DFT results

Within SevenNet-0 (machine-learned potential), Hf5AlSiC3 [R3m] (+1% biaxial strain in the (0001) plane) is found to have a volume of 15.7 Å³/atom.

TiWO5 [I4mm] was studied in PBE, where its lattice constant a equals 5.176 Å, its lattice constant c equals 9.290 Å, its density equals 4.160 g/cm³, its mean distance to the nearest neighbour equals 1.861 Å, its shortest distance from O to its first shell of neighbours equals 1.821 Å and its longest distance from O to its first shell of neighbours equals 1.903 Å.

indium zinc sulfide (ZnIn2S4) [I-4] was studied in PBEsol, where its mean electron mass equals 0.18 m_e.

ordered Ga0.5In0.5As [P3m1] was studied in GFN1-xTB (tight binding) (remark: without LO-TO splitting), where its top optical phonon equals 254 cm-1.

Within PBE, Zr2SiN4 [Pm] is found to have a calculated smallest direct gap of 2.051 eV.

LaTe [Fm-3m] (on the lattice of LaSe) was studied in r2SCAN, where its elastic constant C44 equals 1.83 GPa and its Poisson's ratio (Hill average) equals 0.386.

Within PBEsol, BaMoS4 [I41/a] is found to have a mean electron mass of 1.48 m_e.

Ge2Bi2SeTe4 [Cm] was studied in PBEsol, where its energy of formation equals -0.13 eV/atom.

Within PBEsol, ZnSbBiSe [P4/nmm] (at 3 GPa) is found to have a volume of 22.9 Å³/atom.

PdNi3 [Cmmm] (+1% uniaxial strain along [001]) was studied in PBE, where its volume equals 12.2 Å³/atom.

Within PBEsol, TiAl3-type Pd3In [I4/mmm] (started as I4/mmm (form 2)) is found to have a bulk modulus of 173 GPa.

Within PBE, SnGeSi2O8 [C2] is found to have a volume of 16.3 Å³/atom.

Within SevenNet-0 (machine-learned potential), MgCd3O4 [P3m1] is found to have a volume of 15.8 Å³/atom.

Within PBEsol+D3, In4AlP4Bi [Cm] is found to have a volume of 26.3 Å³/atom.

When Rh6B2Sn5 (P-62m) is measured, a = 6.548, c = 5.573 Å (diffraction). Rh6B2Sn5 [P-62m] was studied in PBEsol, where its lattice constant a equals 6.580 Å, its lattice constant c equals 5.548 Å, its density equals 9.839 g/cm³, its mean distance to the nearest neighbour equals 2.377 Å, its shortest distance from Sn to its first shell of neighbours equals 2.658 Å and its longest distance from Sn to its first shell of neighbours equals 2.854 Å.

Within MACE-MPA-0 (machine-learned potential), Hf2Nb2MoC5 [R-3m] is found to have a bulk modulus of 301 GPa.